C3PbSn2 in P3m1, trigonal | PBE (remark: without LO-TO splitting) | ω_max(Γ) 601 cm⁻¹
MoN2W in P-3m1, trigonal | PBE (remark: without LO-TO splitting) | ω_max(Γ) 598 cm⁻¹
hexagonal LiO in P6_3/mmc, hexagonal | PBEsol (remark: without LO-TO splitting) | ω_max(Γ) 830 cm⁻¹; vs experimental value: highest zone-centre phonon 790 cm⁻¹ (powder, Raman)
3C-CSi, ε_biax = +2% in the (001) plane | PBEsol (remark: without LO-TO splitting) | ω_max(Γ) 765 cm⁻¹; vs experimental value: unstrained CSi (3C (zinc blende), F-43m): highest zone-centre phonon 797.5 cm⁻¹ (292 K, FTIR reflectance)
Al2O3 in R3m, rhombohedral, ε_biax = -1% in the (0001) plane | PBE (remark: without LO-TO splitting) | ω_max(Γ) 862 cm⁻¹; vs experimental value: unstrained Al2O3 (corundum, R-3c): highest zone-centre phonon 751 cm⁻¹ (ceramic, Raman backscattering)
PbSSeSn in Pmm2, orthorhombic, ε_biax = -0.75% in the (001) plane | LDA (remark: without LO-TO splitting) | ω_max(Γ) 146 cm⁻¹
SnGe3O8 in P2, +1% uniaxial strain along [001] | PBEsol (remark: without LO-TO splitting) | ω_max(Γ) 764 cm⁻¹
Ga3N4Sb in P-43m, cubic | GFN1-xTB (tight binding) (remark: without LO-TO splitting) | ω_max(Γ) 584 cm⁻¹
N8PbSi5 in R-3m, rhombohedral | r2SCAN (remark: without LO-TO splitting) | ω_max(Γ) 902 cm⁻¹
Zn2SnGeO6 in R3 | rigid-ion Morse (force field) (remark: without LO-TO splitting) | ω_max(Γ) 842 cm⁻¹
AlNi in R-3m, rhombohedral | EAM (force field) (remark: without LO-TO splitting) | ω_max(Γ) 372 cm⁻¹
Ba2SnTe4 in I4/mmm, tetragonal | MACE-MPA-0 (machine-learned potential) (remark: without LO-TO splitting) | ω_max(Γ) 137 cm⁻¹
CdSnTe2 in P4/mmm, tetragonal | r2SCAN (remark: without LO-TO splitting) | ω_max(Γ) 99 cm⁻¹
BiBrO4SbY in I4/mmm, tetragonal, ε_biax = +1.5% in the (001) plane | PBEsol (remark: without LO-TO splitting) | ω_max(Γ) 541 cm⁻¹
YAg2 in I4/mmm | PET-OMAD-S (machine-learned potential) (remark: without LO-TO splitting) | ω_max(Γ) 177 cm⁻¹
alpha-SnO in P4/nmm, +1% biaxial strain in the (001) plane | PBE+D3(BJ) (remark: without LO-TO splitting) | ω_max(Γ) 433 cm⁻¹
CuAu-ordered AlGaN2 | PBE (remark: without LO-TO splitting) | ω_max(Γ) 671 cm⁻¹
InN6Sc5 in P2/m, monoclinic, uniaxial [010] strain of +1% | r2SCAN (remark: without LO-TO splitting) | ω_max(Γ) 648 cm⁻¹
Zn2SnGeN4 in Pc | PET-OMat-S (machine-learned potential) (remark: without LO-TO splitting) | ω_max(Γ) 683 cm⁻¹
SeTe2Zn3 in C222, orthorhombic | Stillinger-Weber (force field) (remark: doubtful: it relaxed to a cell whose proportions differ from the given one's by over 8%; without LO-TO splitting) | ω_max(Γ) 272 cm⁻¹
GaInP2 in P3m1, trigonal, strained +1.5% in shear between [11-20] and [1-100] | GFN1-xTB (tight binding) (remark: without LO-TO splitting) | ω_max(Γ) 341 cm⁻¹; vs experimental value: unstrained GaInP2 (alloy, F-43m): highest zone-centre phonon 372 cm⁻¹ (infrared transmission)
MgO2Zn in Pmc2_1, orthorhombic, uniaxial [100] strain of -1% | PBEsol (remark: without LO-TO splitting) | ω_max(Γ) 546 cm⁻¹
B3 AlSb, uniaxial [110] strain of +1.6% | PBE (remark: without LO-TO splitting) | ω_max(Γ) 305 cm⁻¹; vs experimental value: unstrained AlSb (F-43m): highest zone-centre phonon 319 cm⁻¹ (infrared reststrahlen reflectivity)
K2PtC2 in P-3m1 | PET-OMat-S (machine-learned potential) (remark: without LO-TO splitting) | ω_max(Γ) 1826 cm⁻¹; vs experimental value: highest zone-centre phonon 1840 cm⁻¹ (powder, Raman)